Simulation summary

LuScSi2O7 (C2); MACE-MPA-0 (machine-learned potential) (remark: without LO-TO splitting); top optical phonon 1064 cm⁻¹
FeCoPtNi5 (P4/mmm); PET-OMat-S (machine-learned potential) (remark: without LO-TO splitting); top optical phonon 263 cm⁻¹
ordered AlP0.25Sb0.5As0.25 (Pmm2); GGA-PBE (remark: without LO-TO splitting); top optical phonon 374 cm⁻¹
ordered Hg0.5Mg0.5S (P3m1); PBE+D3(BJ) (remark: without LO-TO splitting); top optical phonon 335 cm⁻¹
AgAlH4 (I4_1/a), lattice fixed to that of NaAlH4; PBE+D3(BJ) (remark: without LO-TO splitting); top optical phonon 1558 cm⁻¹
ordered Ba0.5Ca0.5TiO3 (Pm); rigid-ion Morse (force field) (remark: doubtful; without LO-TO splitting); top optical phonon 748 cm⁻¹
ordered In0.5Ga0.5Te, sheet; r²SCAN (remark: without LO-TO splitting); top optical phonon 244 cm⁻¹
B2 RuTa (Pm-3m); LAK (remark: without LO-TO splitting); top optical phonon 148 cm⁻¹
WTaGeSi3 (P4mm); SevenNet-l3i5 (machine-learned potential) (remark: without LO-TO splitting); top optical phonon 429 cm⁻¹
CsTlHBr (P4mm); PET-MAD-S 1.6 (machine-learned potential) (remark: without LO-TO splitting); top optical phonon 822 cm⁻¹
ZrSi5C6 (P31m); GGA-PBE (remark: without LO-TO splitting); top optical phonon 884 cm⁻¹
Ba2NbZrO6 (P4/mmm); GGA-PBEsol (remark: without LO-TO splitting); top optical phonon 657 cm⁻¹
La3Pb (Pm-3m); r²SCAN+SOC (remark: without LO-TO splitting); top optical phonon 99 cm⁻¹
ordered Ta0.2Nb0.8C (C2/m); MACE-MPA-0 (machine-learned potential) (remark: without LO-TO splitting); top optical phonon 649 cm⁻¹
InAl2AsSb2 (Cm); GGA-PBEsol (remark: without LO-TO splitting); top optical phonon 336 cm⁻¹
Al3PNSb (P3m1); PET-OMat-S (machine-learned potential) (remark: without LO-TO splitting); top optical phonon 684 cm⁻¹
ordered ZnS0.5Se0.5 (P-4m2); GGA-PBE (remark: without LO-TO splitting); top optical phonon 273 cm⁻¹
tetragonal LiInO2, uniaxial [001] strain of -1%; GGA-PBEsol (remark: without LO-TO splitting); top optical phonon 534 cm⁻¹
Sn3Sb4 (P63/m); PET-MAD-S 1.6 (machine-learned potential) (remark: without LO-TO splitting); top optical phonon 180 cm⁻¹
ScSr2NbO6 (P4/mmm); MACE-MPA-0 (machine-learned potential) (remark: without LO-TO splitting); top optical phonon 759 cm⁻¹
ScPb2TaO6 (Pmm2), +1% biaxial strain in the (001) plane, other dimensions held; GGA-PBEsol (remark: without LO-TO splitting); top optical phonon 720 cm⁻¹ [measured: unstrained ScPb2TaO6 (Fm-3m): highest zone-centre phonon = 823 cm⁻¹ (single crystal, Raman scattering)]
ordered Si0.5Sn0.5 (Fm-3m), -1.5% (001) biaxial strain; MACE-MPA-0 (machine-learned potential) (remark: without LO-TO splitting); top optical phonon 202 cm⁻¹
rock-salt NbC; GGA-PBEsol (remark: without LO-TO splitting); top optical phonon 541 cm⁻¹ [measured: zone-centre TO phonon = 17 THz (zone-centre optical mode, TO and LO not distinguished)]
ZnO (F-43m), -2% (111) biaxial strain; Tersoff (force field) (remark: without LO-TO splitting); top optical phonon 677 cm⁻¹ [measured: unstrained ZnO (P63mc): highest zone-centre phonon = 551.7 cm⁻¹ (single crystal, 10 K, inelastic neutron scattering)]
AgAlTe2 (P-3m1), +3% (0001) biaxial strain; GGA-PBE (remark: without LO-TO splitting); top optical phonon 250 cm⁻¹
rhombohedral BaTiO3 (R3m), +4.5% biaxial strain in the (0001) plane, other dimensions held; GGA-PBEsol (remark: without LO-TO splitting); top optical phonon 532 cm⁻¹ [measured: unstrained BaTiO3 (R3m): highest zone-centre phonon = 522 cm⁻¹ (single crystal, Raman scattering)]
FePt2Ni (P4/mmm); GGA-PBEsol (remark: without LO-TO splitting); top optical phonon 234 cm⁻¹
BN (Fmm2), uniaxial [001] strain of -3%; GFN1-xTB (tight binding) (remark: without LO-TO splitting); top optical phonon 1339 cm⁻¹ [measured: unstrained BN (hexagonal, AA' stacking, P63/mmc): highest zone-centre phonon = 1366 cm⁻¹ (Raman spectroscopy)]
TiRuNiAl (P4mm); PET-OMat-S (machine-learned potential) (remark: without LO-TO splitting); top optical phonon 390 cm⁻¹
ordered BaZr0.5Ti0.5O3 (P4mm), -3% (110) biaxial strain; GGA-PBEsol (remark: without LO-TO splitting); top optical phonon 805 cm⁻¹
NbZrN2 (P-6m2); PET-OMAD-S (machine-learned potential) (remark: without LO-TO splitting); top optical phonon 637 cm⁻¹
GaAlNP (P3m1), uniaxial [11-20] strain of -1.2%; PET-OMat-S (machine-learned potential) (remark: without LO-TO splitting); top optical phonon 646 cm⁻¹